We ran HSE on the AgFeO2 (001) surface (space group C2/c) (9.9 Å thin film) (remark: doubtful) and found that its calculated band gap is 2.2 eV. In the lab, bulk AgFeO2 (3-layer polytype, R-3m) shows an optical gap of 1.82 eV (powder, diffuse reflectance).

We ran HSE06+D3 on a 2D slab of SnWMoS6 (space group Cm) (thickness 1 layer) and found that its calculated band gap is 1.1 eV.

When the Hf2CoGe2 (100) surface (space group P4/mbm) (6.2 Å thin film) is calculated with GGA-PBEsol, the calculated band gap is 0.0 eV.

When HfSe5 (space group Cmcm) is calculated with r2SCAN+D3(BJ), the calculated band gap is 0.0 eV.

When In3Al2N3P2 (space group Cm) is calculated with HSEsol, the calculated band gap is 0.4 eV.

We ran DD-RSH-CAM on Ag2In2STe3 (space group C2) and found that its calculated band gap is 1.2 eV.

We ran HSE on the HfTi4N4 (001) surface (space group I4/m) (4.2 Å thin film) and found that its calculated band gap is 0.0 eV.

We ran GGA-PBEsol on the ScV4Ru5 (110) surface (space group P4/mmm) (6.4 Å thin film) and found that its calculated band gap is 0.0 eV.